DFT-PBEsol run on orthorhombic Ti₅VCrBi (space group Pmm2) finished: site magnetic moment (max.) = 1.51 Bohr magnetons, magnetic polarization J = 0.12 T, magnitude of the spin polarization at the Fermi level = 6 %, ferromagnetic stabilization energy relative to the lowest competing magnetic order = 13 meV per magnetic atom
r²SCAN+U run on Ag2Mn3(P2O7)2 (space group P-1) finished: site magnetic moment (max.) = 4.28 Bohr magnetons, magnetic polarization J = 0.00 T, ferromagnetic stabilization energy relative to the lowest competing magnetic order = -3 meV per magnetic atom
r²SCAN+U run on triclinic Ni₃VO₅ (space group P1̄) (remark: the magnetic order is undecided) finished: site magnetic moment (max.) = 1.70 Bohr magnetons, magnetic polarization J = 0.26 T, ferromagnetic stabilization energy relative to the lowest competing magnetic order = -44 meV per magnetic atom
r²SCAN+U run on orthorhombic Ru₂VO₄F₂ (space group Pmn2₁) (remark: the magnetic order is undecided) finished: site magnetic moment (max.) = 1.78 Bohr magnetons, magnetic polarization J = 0.00 T, magnitude of the spin polarization at the Fermi level = 0.00 %, ferromagnetic stabilization energy relative to the lowest competing magnetic order = -3 meV per magnetic atom
r²SCAN+rVV10 run on NiGaTe2 (space group Pc) finished: site magnetic moment (max.) = 0.94 Bohr magnetons, magnetic polarization J = 0.00 T, magnitude of the spin polarization at the Fermi level = 0.00 %
r²SCAN+U run on YCuO3 (space group R-3c) finished: site magnetic moment (max.) = 0.84 Bohr magnetons, magnetic polarization J = 0.00 T, ferromagnetic stabilization energy relative to the lowest competing magnetic order = -240 meV per magnetic atom
DFT-HSE06 run on triclinic Ba₄Sr₂Sn₃Tc₃O₁₈ (space group P1̄) finished: site magnetic moment (max.) = 1.60 Bohr magnetons, magnetic polarization J = 0.00 T
DFT-r2SCAN run on tetragonal Ca₃Sb (space group I4̄) finished: site magnetic moment (max.) = 0.12 Bohr magnetons, magnetic polarization J = 0.00 T, magnitude of the spin polarization at the Fermi level = 0.00 %
r²SCAN+U run on Ti2RuO6 (space group P-421m) finished: site magnetic moment (max.) = 0.98 Bohr magnetons, magnetic polarization J = 0.00 T, ferromagnetic stabilization energy relative to the lowest competing magnetic order = -174 meV per magnetic atom
DFT-r2SCAN run on trigonal Sc₂Co₃Ni₅ (space group P3m1) (remark: the magnetic order is undecided) finished: site magnetic moment (max.) = 1.95 Bohr magnetons, magnetic polarization J = 0.57 T, magnitude of the spin polarization at the Fermi level = 48 %, ferromagnetic stabilization energy relative to the lowest competing magnetic order = 19 meV per magnetic atom
r²SCAN+rVV10 run on orthorhombic Mn₅PtAs₂ (space group Pmm2) (remark: the magnetic order is undecided) finished: site magnetic moment (max.) = 3.96 Bohr magnetons, magnetic polarization J = 0.31 T, magnitude of the spin polarization at the Fermi level = 32 %, ferromagnetic stabilization energy relative to the lowest competing magnetic order = -151 meV per magnetic atom
r²SCAN+U run on monoclinic La₂VO₅ (space group P2₁/m) (remark: the magnetic order is undecided) finished: site magnetic moment (max.) = 0.75 Bohr magnetons, magnetic polarization J = 0.09 T, ferromagnetic stabilization energy relative to the lowest competing magnetic order = 0.0 meV per magnetic atom
DFT-r2SCAN run on rhombohedral Co₃Cu₅ (space group R3̄m) (remark: the magnetic order is undecided) finished: site magnetic moment (max.) = 1.93 Bohr magnetons, magnetic polarization J = 0.70 T, magnitude of the spin polarization at the Fermi level = 46 %, ferromagnetic stabilization energy relative to the lowest competing magnetic order = 2 meV per magnetic atom
HSE06+D3 run on monoclinic CrRuO₅ (space group C2/c) finished: site magnetic moment (max.) = 0.79 Bohr magnetons, magnetic polarization J = 0.00 T
DFT-r2SCAN run on hexagonal Sc₃ZrN (space group P6₃/mmc) (remark: the magnetic order is undecided) finished: site magnetic moment (max.) = 0.51 Bohr magnetons, magnetic polarization J = 0.00 T, magnitude of the spin polarization at the Fermi level = 0.00 %, ferromagnetic stabilization energy relative to the lowest competing magnetic order = -1 meV per magnetic atom
DFT-r2SCAN run on rhombohedral Tb₂Mo₂Fe₁₅ (space group R3̄m) (remark: 4f moments left out) finished: site magnetic moment (max.) = 2.86 Bohr magnetons, magnetic polarization J = 1.58 T, magnitude of the spin polarization at the Fermi level = 36 %, ferromagnetic stabilization energy relative to the lowest competing magnetic order = 117 meV per magnetic atom
DFT-r2SCAN run on orthorhombic Cu₃SiO₅ (space group Pmn2₁) finished: site magnetic moment (max.) = 0.65 Bohr magnetons, magnetic polarization J = 0.00 T
DFT-r2SCAN run on tetragonal LiMn₂Pd₃ (space group I4₁/amd) finished: site magnetic moment (max.) = 4.16 Bohr magnetons, magnetic polarization J = 0.00 T, magnitude of the spin polarization at the Fermi level = 0.00 %, ferromagnetic stabilization energy relative to the lowest competing magnetic order = -104 meV per magnetic atom
r²SCAN+U run on trigonal Mg₅VO₆ (space group P3̄m1) finished: site magnetic moment (max.) = 2.17 Bohr magnetons, magnetic polarization J = 0.00 T, ferromagnetic stabilization energy relative to the lowest competing magnetic order = -287 meV per magnetic atom
r²SCAN+U run on rhombohedral CoFe₃In₃SnO₁₂ (space group R3) finished: site magnetic moment (max.) = 3.96 Bohr magnetons, magnetic polarization J = 0.10 T, ferromagnetic stabilization energy relative to the lowest competing magnetic order = -118 meV per magnetic atom
DFT-r2SCAN run on cubic Co₂ZnSi (space group Fm3̄m) finished: site magnetic moment (max.) = 0.63 Bohr magnetons, magnetic polarization J = 0.00 T, magnitude of the spin polarization at the Fermi level = 0.00 %, ferromagnetic stabilization energy relative to the lowest competing magnetic order = -30 meV per magnetic atom
DFT-HSE06 run on tetragonal FeO (space group P4₂/mmc) finished: site magnetic moment (max.) = 3.41 Bohr magnetons, magnetic polarization J = 0.00 T, ferromagnetic stabilization energy relative to the lowest competing magnetic order = -80 meV per magnetic atom; vs lab value: FeO (Fm-3m): ordered moment 4.03 μB (for Fe, for the composition Fe₀.₉₉O, at 8 K, by neutron diffraction, on a powder)
DFT-r2SCAN run on CaCo2Zn3 (space group P6/mmm) finished: site magnetic moment (max.) = 1.59 Bohr magnetons, magnetic polarization J = 0.00 T, magnitude of the spin polarization at the Fermi level = 0.00 %, ferromagnetic stabilization energy relative to the lowest competing magnetic order = -17 meV per magnetic atom
DFT-r2SCAN run on tetragonal CaFeIrSi₂ (space group I4̄m2) finished: site magnetic moment (max.) = 2.15 Bohr magnetons, magnetic polarization J = 0.00 T, magnitude of the spin polarization at the Fermi level = 0.00 %, ferromagnetic stabilization energy relative to the lowest competing magnetic order = -74 meV per magnetic atom